Benchmark for K2C6O4Br2·2H2O (P21/c)

Volume: expt.: 13.57 Å³/atom (293 K, diffraction) | calculated: r2SCAN+rVV10 12.89 Å³/atom